Calculated properties

Within hybrid DFT (HSE06), ZnFeGe2O6 in C2/c is found to have a calculated direct band gap of 1.56 eV, a ρ$_{calc}$ of 5.21 g cm⁻³ and a decomposition energy (negative if stable) of 27 meV/atom.
Within hybrid DFT (HSE06), defect chalcopyrite cadmium gallium selenide is found to have a calculated direct band gap of 2.40 eV and a calculated band gap with SOC of 2.25 eV. Measurements on CdGa2Se4 (I-4) find a smallest direct gap of 2.43 eV (direct, optical absorption) and a band gap of 2.43 eV.
CaGa$_2$Sb$_2$O$_7$ in R32, #155 was studied in hybrid DFT (HSE06), where its calculated direct band gap equals 4.53 eV.
Within hybrid DFT (HSE06), TiNb$_3$O$_6$ (titanium niobium oxide) in R-3, #148 is found to have a calculated direct band gap of 1.60 eV, a calculated band gap with SOC of 1.39 eV, a ρ$_{calc}$ of 5.42 g cm⁻³ and a decomposition energy (negative if stable) of -61 meV/atom.